Computed values

LaNi12B6 in Cmc21 by rev-vdW-DF2 -> net magnetization 0.0 μB per atom
CdI2-type zirconium diselenide by r2SCAN+rVV10 -> cohesive energy per atom 5.36 eV/atom [experiment: cohesive energy = 5.09 eV per atom (heats of formation)]
Re4Si7 in Cm, no. 8 by r2SCAN meta-GGA -> cell length a 23.144 Å, c lattice constant 8.282 Å, unit cell parameter beta 92.84 degrees
Pt2Si (diplatinum silicide) in I4/mmm, no. 139 by DFT (PBE) -> V/N 16 A^3/atom [experiment: volume = 15.49 Å³/atom (diffraction)]